Calculated properties

At the PBE+D3(BJ) level, a two-dimensional crystal of hexagonal InS (space group P6_3/mmc, #194) (1-layer) shows a mean distance to the nearest neighbour of 2.537 Å, a height between the outermost atoms of 5.190 Å and a lattice constant a of 3.875 Å.

According to DFT-LDA, a Pb-for-Ti substitution (Pb_{Ti}) in cubic TiH2 (substitution level 1/8) has a density of states within about 0.4 eV of the Fermi level of 0.478 states/eV per atom.

At the DFT (PBEsol) level, the (110) tetragonal TiRu2Cu surface (space group P4/mmm, #123) (t_film = 6.5 Å) shows a surface energy of 2.3 J/m2.

According to DFT-LDA, a Nb-for-Ta substitution (Nb_{Ta}) (site 1 of 2) in monoclinic Ta3Mo2C5 (space group C2/m, #12) (substitution level 1/9) (remark: doubtful: the cells may differ in a second way, such as a distortion that only some of them made, so their differences needn't come from the stated change) has a density of states within about 0.4 eV of the Fermi level of 0.376 states/eV per atom.

At the DFT (PBEsol) level, tetragonal HfGeSi4N8 (space group I-4, #82) shows a density of 5.270 g/cm³, a mean distance to the nearest neighbour of 1.767 Å, a lattice constant a of 6.738 Å, a lattice constant c of 6.600 Å, a mean distance from Ge to its 4 nearest neighbours of 1.895 Å and a mean distance from Hf to its 4 nearest neighbours of 1.997 Å.

At the WC level, CoAg (space group P4/mmm) shows a density of states within about 0.4 eV of the Fermi level of 1.189 states/eV per atom, a spin polarisation near the Fermi level of -76.32 % and a largest spin moment on one atom of 1.829 μB.

At the DFT (PBE) level, the (010) facet of lautite (CuAsS) (space group Pnma, #62) (t_film = 5.7 Å) shows an ionization energy of 4.9 eV.

At the r²SCAN+D3(BJ) level, a two-dimensional crystal of rhombohedral CdSnS2 (space group R3m, #160) (2-layer slab) shows a computed band gap of 0.3 eV.

According to DFT-LDA, the (100) surface of MoAs2 (space group I4/mmm) (8.4 Å film) has a density of states within about 0.2 eV of the Fermi level of 0.802 states/eV per atom.

According to PET-OMat-S (machine-learned potential), a neutral Ge-on-Si antisite (site 2 of 5) in GeSi5N8 (space group Pm) (28-atom cell, from the pure elements) has a defect formation energy of 2.6 eV.

According to r2SCAN meta-GGA, Pb4SiGe (space group P4/mmm) has a volume of 30 Å³/atom.

According to DFT (PBEsol), a neutral vacancy on the As sublattice (V_{As}) (next to 4 Ga) in monoclinic Ga2Al2P3As (space group Pm, #6) (32-atom simulation cell, with respect to the elemental phases) has a defect formation energy of 3.0 eV.

At the SevenNet-l3i5 (machine-learned potential) level, LaYLuScO6 (space group R3) shows an elastic Debye temperature of 415.6 K.

According to revPBE, rhombohedral FeCoPtNi (space group R3m, #160) has a density of states within about 0.4 eV of the Fermi level of 1.075 states/eV per atom, a spin polarisation near the Fermi level of -68.50 % and a largest spin moment on one atom of 2.850 μB.

According to PBE+D3(BJ), a two-dimensional crystal of monoclinic HfZrS4 (space group C2/m, #12) (3-layer slab) has an electron affinity of 5.3 eV.

At the PET-OMat-S (machine-learned potential) level, the (110) surface of IrNi2Au (space group Pmmm) (4.3 Å film) shows a surface energy of 1.6 J/m2.

According to DFT (PBE), diamond cubic Si (space group Fd-3m) has a lattice constant a of 5.475 Å, a density of 2.273 g/cm³, a mean distance to the nearest neighbour of 2.371 Å and a shortest distance between two atoms other than H of 2.371 Å. Experiment gives it a = 5.43 Å (298 K) and a density of 2.33 g/cm³ (cubic, 298 K).

According to DFT-LDA, cubic GaAl3N4 (space group P-43m, #215) has a computed widest gap near the Fermi level of 3.366 eV and a computed gap between filled and empty levels of 3.366 eV. When Al0.75Ga0.25N (alloy, wurtzite, P63mc) is measured, the band gap is 5.25 eV (film, 300 K, deep-UV photoluminescence).

At the r2SCAN meta-GGA level, tetragonal TiVO4 (space group P-42_1m, #113) shows a net moment of 0.2 μB/atom.

At the PBE+D3 level, the (010) orthorhombic GeSiO4 surface (space group Cmmm, #65) (t_film = 9.2 Å) (remark: doubtful: it includes the strain energy of another functional's geometry) shows a surface energy of 1.3 J/m2.

According to DFT (PBEsol), rock-salt ZnO has an energy of formation of -1.4 eV/atom. Experiment gives ZnO (hexagonal, P63mc) a formation enthalpy of -350.5 kJ/mol (298 K).

According to PBE0, monoclinic Cd3ZnO4 (space group C2/m, #12) has a computed band gap of 1.7 eV. Experimentally, Cd3ZnO4 (alloy, Fm-3m) has an optical gap of 2.8 eV.

At the PBE+D3 level, the (11-20) trigonal HgZnO2 surface (space group P3m1, #156) (t_film = 8.3 Å) (remark: doubtful: it includes the strain energy of another functional's geometry) shows a surface energy of 0.9 J/m2.

At the PBE+U level, P substituting for O in TiO2 (space group P3121) (1 in 18) shows a computed gap between filled and empty levels of 1.035 eV.